Task: estimate the PBEsol result for tetragonal O3SrTi [I4/mcm, tetragonal] (+2% uniaxial strain along [100], other dimensions held).
Answer: theoretical band gap 1.86 eV
Experiment gives unstrained O3SrTi (perovskite, I4/mcm) a band gap of 3.26 eV (single crystal, 3 K, optical absorption).

Task: estimate the HSE06 result for ScPtPdZn [I-4m2].
Answer: theoretical band gap 0.00 eV

Q: What does MS1 give for ZnNbF6 [P312] (at 20 GPa)?
A: The theoretical band gap is 0.00 eV.

Task: estimate the LDA (VWN) result for Al3As2P [P3m1, trigonal].
Answer: theoretical band gap 1.29 eV

Q: What does HSE06 give for ordered Ge0.75Si0.25 [P-4m2, tetragonal] (at 8 GPa)?
A: The theoretical band gap is 0.95 eV.

Task: estimate the HSE06 result for SrCa3N2F2 [R-3m].
Answer: theoretical band gap 2.74 eV

Task: estimate the LDA result for ordered ZrMo0.5W0.5Ge2Si2 [C222, orthorhombic].
Answer: theoretical band gap 0.00 eV

Task: estimate the HSE06 result for NNbO2Sr [P4mm, tetragonal] (on the lattice of BaNbNO2).
Answer: theoretical band gap 2.96 eV
Experiment gives unstrained NNbO2Sr (alloy, I4/mcm) a band gap of 1.9 eV (optical absorption edge).

Task: estimate the BEEF-vdW result for Cr7V3W2 [Immm, orthorhombic].
Answer: theoretical band gap 0.00 eV

Q: What does PBE0+SOC give for ordered AlP0.4As0.6 [R3m, rhombohedral]?
A: The theoretical band gap is 2.62 eV.

Q: What does mBJ give for PbSSeZn [P3m1, trigonal]?
A: The theoretical band gap is 2.24 eV.

Q: What does HSE06 give for BaInPtSn2 [Imm2, orthorhombic] (+1.6% biaxial strain in the (001) plane)?
A: The theoretical band gap is 0.00 eV.

Task: estimate the optB88-vdW result for AlAsSeSn [P3m1, trigonal].
Answer: theoretical band gap 0.35 eV

Q: What does DD-RSH-CAM give for F6SbTl [R-3m, rhombohedral] (+3% shear strain between [1-100] and [11-20])?
A: The theoretical band gap is 7.89 eV.

Task: estimate the LDA result for La2MgY [P4mm, tetragonal] (+1.6% biaxial strain in the (001) plane).
Answer: theoretical band gap 0.00 eV

Task: estimate the HSE06 result for AuBiCsRb [Ama2, orthorhombic].
Answer: theoretical band gap 1.34 eV

Q: What does HSE06 give for La4O12Ti3 [R-3, rhombohedral]?
A: The theoretical band gap is 4.57 eV.
Experimentally, it has a band gap of 3.9 eV (powder, diffuse reflectance).

Task: estimate the HSE12s result for Ni2O4Pd [Cmmm, orthorhombic] (remark: not the ground state).
Answer: theoretical band gap 3.07 eV

Task: estimate the LDA result for CsAuMnTe2 [Cmme] (on the lattice of CsAuHgTe2).
Answer: theoretical band gap 0.31 eV

Task: estimate the mBEEF result for MgPd5 [P-62m, hexagonal].
Answer: theoretical band gap 0.00 eV

Task: estimate the HISS result for ordered Lu2Se1.5S1.5 [Pmc21, orthorhombic].
Answer: theoretical band gap 1.78 eV

Q: What does PBEsol give for Mg2Cd4SeSTe4 [C2]?
A: The theoretical band gap is 0.39 eV.

Task: estimate the HSE06 result for CuGdOSe [P4/nmm, tetragonal] (+1.5% uniaxial strain along [100]).
Answer: theoretical band gap 2.22 eV

Task: estimate the HSE12s result for N3Ta2Zr [Ima2, orthorhombic] (on the lattice of Ta2NbN3).
Answer: theoretical band gap 0.00 eV

Task: estimate the HSE06 result for Rh4Ni [I4/m] (at 5 GPa).
Answer: theoretical band gap 0.00 eV

Task: estimate the PBEsol result for PbS2Sn [R-3m, rhombohedral].
Answer: theoretical band gap 0.00 eV
In experiments on PbS2Sn (Pnma), the optical gap is 1.05 eV.

Q: What does r2SCAN give for Sr2Nb2O7 [C2/m] (on the lattice of Ca2Nb2O7)?
A: The theoretical band gap is 4.63 eV.
Experimentally, unstrained Sr2Nb2O7 (layered perovskite, Cmc21) has a band gap of 4.0 eV.

Q: What does optB88-vdW give for WNbSi [Pmmn]?
A: The theoretical band gap is 0.00 eV.

Task: estimate the r2SCAN result for Y4ScAlN6 [C2/m].
Answer: theoretical band gap 0.75 eV

Task: estimate the HSE12 result for BCu6Sn2 [Fm-3m, cubic].
Answer: theoretical band gap 0.00 eV

Task: estimate the HSE06 result for L21 InMnPd2 (at 5 GPa).
Answer: theoretical band gap 0.00 eV

Task: estimate the HSE06 result for TaB [Cmcm] (+1.6% biaxial strain in the (001) plane).
Answer: theoretical band gap 0.00 eV
In experiments on unstrained TaB (Cmcm), the band gap is 0 eV (a metal, no gap).